- strontium tin vanadium oxide Sr2SnVO6 in P2_1/c: HSE06 calculated energy gap 2.8 eV
- C2H8CdCl2N4S2 in Pmn21: HSE06 calculated energy gap 4.6 eV
- strontium niobium oxide SrNb4O11 in P6_322: GW (G0W0 from r2SCAN) calculated energy gap 4.3 eV
- Cs3NdSb2O6 in P-3m1: r2SCAN (remark: 4f levels left out) calculated energy gap 3.3 eV
- zinc beryllium fluoride ZnBeF4 in I-4: HSE06 calculated energy gap 8.1 eV
- V2O3F3 in C2: r2SCAN+U calculated energy gap 1.3 eV
- RhInSn intermetallic in F-43m: HSE06 calculated energy gap 0.0 eV
- nickel palladium telluride Ni2PdTe4 in Fd-3m: HSE06 calculated energy gap 0.0 eV
- rubidium copper selenide RbCu3Se2 in P-3m1: HSE06 calculated energy gap 2.3 eV
- ordered Rb0.5Li0.5AgBr2 in I222: HSE06 calculated energy gap 2.5 eV
- Li7N2I in R3m: HSE06 calculated energy gap 2.9 eV
- ErMnSi in Pnma: r2SCAN (remark: 4f levels left out) calculated energy gap 0.0 eV
- Ag3PS4 in Pmn2_1: HSE06 calculated energy gap 2.2 eV [experiment: band gap = 2.43 eV (powder, diffuse reflectance)]
- VW2Mo2 intermetallic in R-3m: r2SCAN calculated energy gap 0.0 eV
- thallium copper mercury chloride Tl2CuHgCl6 in C2/m: HSE06 calculated energy gap 2.4 eV
- strontium cerium plutonium oxide Sr2CePuO6 in P2_1/c: HSE06 calculated energy gap 3.0 eV
- Y6Cu11O24 in P-1: r2SCAN calculated energy gap 0.1 eV
- hafnium niobium telluride HfNb2Te2 in I4/mmm: HSE06 calculated energy gap 0.0 eV
- barium zirconium sulfide Ba2ZrS4 in Pnma: HSE06 calculated energy gap 3.2 eV
- rubidium yttrium scandium sulfide Rb4Y3ScS8 in R-3m: HSE06 calculated energy gap 3.1 eV
- sodium lithium tin arsenide NaLiSnAs2 in C2/m: HSE06 calculated energy gap 0.5 eV
- zirconium palladium germanide Zr2PdGe2 in P4/mbm: HSE06 calculated energy gap 0.0 eV
- Mg2PdIn intermetallic in P6_3/mmc: r2SCAN calculated energy gap 0.0 eV
- LiZnVO4 in Imma: HSE06 calculated energy gap 4.3 eV
- lead selenide PbSe in I4/mmm: r2SCAN+rVV10 calculated energy gap 0.7 eV [experiment: PbSe (cubic, Fm-3m): band gap = 0.28 eV (298 K)]
- Ag7In2Sn2 in C2/m: r2SCAN calculated energy gap 0.0 eV
- zirconium nickel sulfide Zr3NiS in Pnma: r2SCAN calculated energy gap 0.0 eV
- C7H9N in C2/c: HSE06 calculated energy gap 4.7 eV
- aluminum americium oxide AlAm3O6 in Cmc2_1: HSE06 calculated energy gap 2.6 eV
- thallium silver lead fluoride TlAg2PbF8 in P2/m: HSE06 calculated energy gap 0.2 eV
- ordered Mg0.5Zn0.5Te0.5Se0.5 in R3m: GW (G0W0 from r2SCAN) calculated energy gap 3.1 eV
- LiUBr2Cl4 in C2: r2SCAN+rVV10 calculated energy gap 1.7 eV